Hf$_4$Ge$_4$SeS$_3$ [I4mm, no. 107]
functional: GGA-PBEsol
shear modulus (Hill average): 87.66 GPa
Young's modulus (Hill average): 215.7 GPa
highest zone-centre vibration of the computed cell: 295.9 cm⁻¹
energy of mixing from HfGeSe and HfGeS in the P4/nmm structure: 10.47 meV/atom
Poisson's ratio (Hill average): 0.230
longitudinal speed of sound in a polycrystal: 5.147 km/s

BiGaCdTe$_2$Se$_2$ [C2, no. 5]
functional: SevenNet-l3i5 (machine-learned potential)
shear modulus (Hill average): 8.06 GPa
Young's modulus (Hill average): 21.84 GPa
highest zone-centre vibration of the computed cell: 195.6 cm⁻¹
Poisson's ratio (Hill average): 0.354
longitudinal speed of sound in a polycrystal: 2.354 km/s
transverse speed of sound in a polycrystal: 1.118 km/s

Sc$_2$Sn$_2$Te$_5$ [P$\bar{3}$m1, no. 164]
functional: rVV10
shear modulus (Hill average): 17.49 GPa
Young's modulus (Hill average): 44.82 GPa
elastic constant C11: 64.68 GPa
elastic constant C12: 20.96 GPa
elastic constant C13: 21.69 GPa

Y$_2$SSe$_2$ [Immm, no. 71]
functional: PET-OMAD-S (machine-learned potential)
shear modulus (Hill average): 28.84 GPa
Young's modulus (Hill average): 72.90 GPa
Poisson's ratio (Hill average): 0.264
longitudinal speed of sound in a polycrystal: 4.434 km/s
transverse speed of sound in a polycrystal: 2.512 km/s
elastic Debye temperature: 278.2 K

Al$_4$As$_2$PSb [I$\bar{4}$, no. 82]
functional: GFN1-xTB (tight binding)
shear modulus (Hill average): 27.60 GPa
Young's modulus (Hill average): 73.19 GPa
elastic constant C11: 94.55 GPa
elastic constant C12: 58.73 GPa
elastic constant C13: 58.11 GPa
elastic constant C33: 91.61 GPa

Lu$_2$Si$_2$O$_7$ (lutetium disilicate) [C2/m, no. 12]
functional: r2SCAN meta-GGA
shear modulus (Hill average): 67.83 GPa
Young's modulus (Hill average): 178.1 GPa
highest zone-centre vibration of the computed cell: 1114 cm⁻¹
Poisson's ratio (Hill average): 0.313
longitudinal speed of sound in a polycrystal: 6.334 km/s
transverse speed of sound in a polycrystal: 3.307 km/s
expt.: Young's modulus = 198 GPa (beta (type C), ceramic, 300 K, nanoindentation)

ZnCo$_4$Ti$_3$ [R$\bar{3}$m, no. 166]
functional: MACE-MPA-0 (machine-learned potential)
shear modulus (Hill average): 63.59 GPa
Young's modulus (Hill average): 170.2 GPa
elastic constant C11: 276.8 GPa
elastic constant C12: 130.8 GPa
elastic constant C13: 116.7 GPa
elastic constant C33: 293.6 GPa

Zr$_2$HfTi [Cmmm, no. 65]
functional: PET-MAD-S 1.6 (machine-learned potential)
shear modulus (Hill average): 22.08 GPa
Young's modulus (Hill average): 60.45 GPa
Poisson's ratio (Hill average): 0.369
longitudinal speed of sound in a polycrystal: 3.704 km/s
transverse speed of sound in a polycrystal: 1.687 km/s
elastic Debye temperature: 202.4 K

Hg$_3$GeS$_4$ [P1, no. 1]
functional: rVV10
shear modulus (Hill average): 16.24 GPa
Young's modulus (Hill average): 42.61 GPa
Poisson's ratio (Hill average): 0.312

YPdCu4 [R3m]
functional: MACE-MPA-0 (machine-learned potential)
shear modulus (Hill average): 39.30 GPa
Young's modulus (Hill average): 103.6 GPa
elastic constant C11: 161.1 GPa
elastic constant C12: 82.03 GPa
elastic constant C13: 65.94 GPa
elastic constant C33: 121.1 GPa

BaHN [I4mm, no. 107]
functional: SevenNet-l3i5 (machine-learned potential)
shear modulus (Hill average): 20.26 GPa
Young's modulus (Hill average): 50.98 GPa
elastic constant C11: 63.83 GPa
elastic constant C12: 15.74 GPa
elastic constant C13: 17.60 GPa
elastic constant C33: 91.08 GPa

Nb$_2$WC$_3$ [Cm, no. 8]
functional: PET-MAD-S 1.6 (machine-learned potential)
shear modulus (Hill average): 125.8 GPa
Young's modulus (Hill average): 324.5 GPa
Poisson's ratio (Hill average): 0.289
longitudinal speed of sound in a polycrystal: 6.532 km/s
transverse speed of sound in a polycrystal: 3.556 km/s
elastic Debye temperature: 526.5 K